[r2SCAN+rVV10] MnGeO2 (Cmc21), +2% biaxial strain in the (010) plane: lattice constant a = 3.097 angstrom, b-axis lattice constant = 14.53 angstrom, c-axis length = 4.802 angstrom, D_calc = 4.907 g/cm3, average nearest-neighbour interatomic distance = 1.935 angstrom, minimum first-shell distance around Ge = 1.903 angstrom
[DFT-HSE06] Ga4B3As7 (R3m, rhombohedral), +1% biaxial strain in the (0001) plane: lattice constant a = 3.775 angstrom, c-axis length = 64.87 angstrom, D_calc = 5.202 g/cm3, average nearest-neighbour interatomic distance = 2.219 angstrom, minimum first-shell distance around As = 2.067 angstrom, first-shell As bond distance (max.) = 2.448 angstrom
[DFT-r2SCAN] Ti3MoAl2 (P4/mmm, tetragonal), at 4 GPa: lattice constant a = 3.198 angstrom, c-axis length = 9.169 angstrom, D_calc = 5.196 g/cm3, average nearest-neighbour interatomic distance = 2.715 angstrom, minimum first-shell distance around Mo = 2.679 angstrom, first-shell Mo bond distance (max.) = 3.198 angstrom
[DFT-r2SCAN] Ca6Cd2N (Fm-3m), -1% biaxial strain in the (111) plane: lattice constant a = 10.05 angstrom, D_calc = 3.139 g/cm3, average nearest-neighbour interatomic distance = 2.647 angstrom, minimum first-shell distance around Ca = 2.393 angstrom, first-shell Ca bond distance (max.) = 2.393 angstrom, strain perpendicular to the (111) plane = 0.455 %
[DFT-PBEsol] Co2Ag3Al3 (P4/mmm), at 5 GPa: lattice constant a = 2.985 angstrom, c-axis length = 12.15 angstrom, D_calc = 8.007 g/cm3, average nearest-neighbour interatomic distance = 2.517 angstrom, minimum first-shell distance around Al = 2.373 angstrom, first-shell Al bond distance (max.) = 3.249 angstrom
[DFT-r2SCAN] Y6AsBi3Sb2 (C2, monoclinic), +1.5% uniaxial strain along [100]: lattice constant a = 7.718 angstrom, b-axis lattice constant = 13.11 angstrom, c-axis length = 7.561 angstrom, D_calc = 6.814 g/cm3, average nearest-neighbour interatomic distance = 3.041 angstrom, minimum first-shell distance around Sb = 3.088 angstrom
[HSE06+D3] Hf2Sn3S6Se4 (P3m1, trigonal), at 1 GPa: lattice constant a = 3.676 angstrom, c-axis length = 29.90 angstrom, D_calc = 5.796 g/cm3, average nearest-neighbour interatomic distance = 2.580 angstrom, minimum first-shell distance around Se = 2.655 angstrom, first-shell Se bond distance (max.) = 2.657 angstrom
[DFT-HSE06] β-CuCNS (R3m, rhombohedral), -1.6% uniaxial strain along [11-20]: lattice constant a = 3.899 angstrom, c-axis length = 16.44 angstrom, D_calc = 2.836 g/cm3, average nearest-neighbour interatomic distance = 1.476 angstrom, minimum first-shell distance around S = 1.656 angstrom, first-shell S bond distance (max.) = 1.656 angstrom; vs experiment: unstrained CuCNS (β, 3R, R3m): a = 3.856, c = 16.453 Å (single crystal, X-ray diffraction); unstrained CuCNS (phase not stated): density 2.85 g/cm³ (described as amorphous powder)
[DFT-r2SCAN] CuZn5O6 (P3m1, trigonal): lattice constant a = 3.222 angstrom, c-axis length = 15.78 angstrom, D_calc = 5.695 g/cm3, average nearest-neighbour interatomic distance = 1.968 angstrom
[DFT-HSE06] CsBi4Te6 (C2/m, monoclinic), +2% biaxial strain in the (100) plane: lattice constant a = 52.04 angstrom, b-axis lattice constant = 4.496 angstrom, c-axis length = 14.98 angstrom, D_calc = 6.715 g/cm3, average nearest-neighbour interatomic distance = 3.117 angstrom, minimum first-shell distance around Bi = 2.957 angstrom; vs experiment: CsBi4Te6 (C2/m): a = 51.92, b = 4.402, c = 14.512 Å (single crystal, 293 K, single-crystal X-ray diffraction, on the paper's own axes); unstrained CsBi4Te6 (C2/m): density 7.088 g/cm³ (single crystal, 293 K, X-ray density, single-crystal X-ray diffraction)
[DFT-PBEsol] Sn3Pb3C4Ge2 (Pmm2, orthorhombic): lattice constant a = 3.824 angstrom, b-axis lattice constant = 3.900 angstrom, c-axis length = 16.89 angstrom, D_calc = 7.721 g/cm3, average nearest-neighbour interatomic distance = 2.345 angstrom
[DFT-r2SCAN] Zr2ScFe2Cu (I4mm), +3.6% biaxial strain in the (110) plane: lattice constant a = 4.471 angstrom, c-axis length = 20.29 angstrom, D_calc = 6.604 g/cm3, average nearest-neighbour interatomic distance = 2.746 angstrom, minimum first-shell distance around Sc = 2.755 angstrom, first-shell Sc bond distance (max.) = 3.683 angstrom
[DFT-r2SCAN] Zr3Ti3GaBi2 (P-62m, hexagonal), +0.8% biaxial strain in the (0001) plane: lattice constant a = 7.405 angstrom, c-axis length = 3.969 angstrom, D_calc = 7.972 g/cm3, average nearest-neighbour interatomic distance = 2.768 angstrom, minimum first-shell distance around Bi = 2.945 angstrom, first-shell Bi bond distance (max.) = 3.031 angstrom
[DFT-PBEsol] Mn3Co3Ni2 (Immm, orthorhombic), +2% biaxial strain in the (100) plane: lattice constant a = 2.840 angstrom, b-axis lattice constant = 3.945 angstrom, c-axis length = 15.71 angstrom, D_calc = 8.658 g/cm3, average nearest-neighbour interatomic distance = 2.410 angstrom, minimum first-shell distance around Mn = 2.394 angstrom
[DFT-r2SCAN] Co6TiSi4 (P-6m2), at 8 GPa: lattice constant a = 6.385 angstrom, c-axis length = 3.433 angstrom, D_calc = 7.040 g/cm3, average nearest-neighbour interatomic distance = 2.249 angstrom, minimum first-shell distance around Co = 2.187 angstrom, first-shell Co bond distance (max.) = 2.802 angstrom
[DFT-HSE06] Li2MgBr4 (Cmmm, orthorhombic): lattice constant a = 7.821 angstrom, b-axis lattice constant = 11.04 angstrom, c-axis length = 3.860 angstrom, D_calc = 3.565 g/cm3, average nearest-neighbour interatomic distance = 2.689 angstrom; vs experiment: a = 7.779, b = 11.043, c = 3.865 Å (318 K, neutron powder diffraction, on the paper's own axes)